{"compound": "Mg2NiO4", "space_group": "No. 65", "method": "HSE06", "calculated minimum direct energy gap [eV]": 3.237, "harmonic mean of the directional hole effective masses [m0]": 2.206}
{"compound": "ilmenite-type MgGeO3", "space_group": "R-3", "system": "+0.5% uniaxial strain along [0001]", "method": "DD-r2SCANH", "calculated minimum direct energy gap [eV]": 7.642, "expt.": "unstrained MgGeO3 (Pbca): optical gap 5.68 eV (polycrystal, 295 K, diffuse reflectance)"}
{"compound": "In3Ga5Se5S3", "space_group": "No. 156", "method": "r2SCAN+D3(BJ)", "calculated minimum direct energy gap [eV]": 1.251}
{"compound": "InGaZnO4", "space_group": "No. 160", "system": "-1.5% biaxial strain parallel to (11-20)", "method": "DSH", "calculated minimum direct energy gap [eV]": 4.194, "expt.": "unstrained InGaZnO4 (R-3m): band gap 3.5 eV (single crystal)"}
{"compound": "HfGeO4", "space_group": "P-4m2", "method": "HSE06@PBE", "calculated minimum direct energy gap [eV]": 2.727}
{"compound": "Sc5InN6", "space_group": "No. 123", "method": "HSEsol", "calculated minimum direct energy gap [eV]": 1.087}
{"compound": "CsRbSn2O3", "space_group": "No. 166", "system": "sheared by +1.2% between the [1-100] and [0001] axes", "method": "HSE06", "calculated minimum direct energy gap [eV]": 1.829, "harmonic mean of the directional hole effective masses [m0]": 0.272, "strain energy per atom [meV/atom]": 0.151, "shear stress [GPa]": 0.162}
{"compound": "LuHI2", "space_group": "No. 194", "system": "+1.6% [11-20] uniaxial strain, lateral dimensions fixed", "method": "r2SCAN+D3(BJ)", "calculated minimum direct energy gap [eV]": 3.517}
{"compound": "Cd3Hg4SSe6", "space_group": "Cm", "method": "HSE06", "calculated minimum direct energy gap [eV]": 0.523}
{"compound": "GeS2", "space_group": "No. 122", "system": "+3% uniaxial deformation along [001]", "method": "HSE06", "calculated minimum direct energy gap [eV]": 3.837, "strain energy per atom [meV/atom]": 1.342, "σ_uniaxial (tensile > 0) [GPa]": 0.603}
{"compound": "zinc-blende GaN", "space_group": "F-43m", "system": "-0.8% uniaxial strain along [110]", "method": "CAM-B3LYP", "calculated minimum direct energy gap [eV]": 6.081, "strain energy per atom [meV/atom]": 0.775, "σ_uniaxial (tensile > 0) [GPa]": -2.625, "expt.": "unstrained GaN (cubic, F-43m): band gap 3.3 eV"}
{"compound": "C16H4Cl4N4", "space_group": "P-1", "system": "+1% biaxial strain in the (010) plane, other dimensions held", "method": "HSE06+D3(BJ)", "calculated minimum direct energy gap [eV]": 2.304}
{"compound": "Be2SnPbAs4", "space_group": "No. 82", "system": "pressurized to 2 GPa", "method": "HSE06", "calculated minimum direct energy gap [eV]": 0.876}
{"compound": "CH3Cl", "space_group": "No. 36", "system": "pressurized to 3 GPa", "method": "HSE06+D3", "calculated minimum direct energy gap [eV]": 7.512}
{"compound": "alpha-Ga4GeO8", "space_group": "No. 12", "system": "+3% uniaxial deformation along [010]", "method": "HSE06", "calculated minimum direct energy gap [eV]": 4.045}
{"compound": "C8H8OSe2", "space_group": "P-1", "system": "at 2 GPa", "method": "HSE06+D3", "calculated minimum direct energy gap [eV]": 2.615}
{"compound": "GeBiSbTe4", "system": "sheet", "method": "HSE06", "calculated minimum direct energy gap [eV]": 0.811}
{"compound": "Cd8SeS3Te4", "space_group": "No. 6", "system": "pressurized to 1 GPa", "method": "HSE06", "calculated minimum direct energy gap [eV]": 0.890}
{"compound": "Na2Nb2Se3Te", "space_group": "No. 156", "method": "HSE06", "calculated minimum direct energy gap [eV]": 1.129}
{"compound": "NaAs3O4I2", "space_group": "No. 38", "method": "HSE06", "calculated minimum direct energy gap [eV]": 1.707, "harmonic mean of the directional hole effective masses [m0]": 0.530}
{"compound": "Sn3Br2I4", "space_group": "No. 164", "system": "pressurized to 6 GPa", "method": "HSE06", "calculated minimum direct energy gap [eV]": 1.793}
{"compound": "InGa2AlSb4", "space_group": "I-4", "method": "HSE06", "calculated minimum direct energy gap [eV]": 1.004, "G_VRH [GPa]": 31.25, "Young's modulus E in the Hill approximation [GPa]": 77.99, "elastic stiffness coefficient c11 [GPa]": 82.63, "elastic stiffness coefficient c12 [GPa]": 38.75, "elastic stiffness coefficient c13 [GPa]": 36.05}
{"compound": "Ca2SbTaO6", "space_group": "No. 148", "system": "pressurized to 6 GPa", "method": "GW (G0W0 from PBEsol)", "calculated minimum direct energy gap [eV]": 2.021}
{"compound": "Rb3KHg2Pb2", "space_group": "No. 6", "method": "PBEsol", "remark": "doubtful: the gap is so narrow that the bands may be crossed or inverted", "calculated minimum direct energy gap [eV]": 0.283}